{"compound": "rutile-type CaBr2", "space_group": "P4_2/mnm", "system": "at p = 1 GPa", "method": "DFT (r2SCAN)", "directionally averaged hole effective mass (harmonic mean) [mₑ]": 1.606, "T_m [K]": 953.0, "measured": "CaBr2 (P42/mnm) at ambient pressure: melting point 1015 K (CRC Handbook value)"}
{"compound": "CdGa2S4", "space_group": "Fd-3m", "method": "DFT (r2SCAN)", "directionally averaged hole effective mass (harmonic mean) [mₑ]": 0.672, "measured": "CdGa2S4 (I-4): hole mass 0.59 m_e (single crystal, 10 K, analysis of measured exciton spectra)"}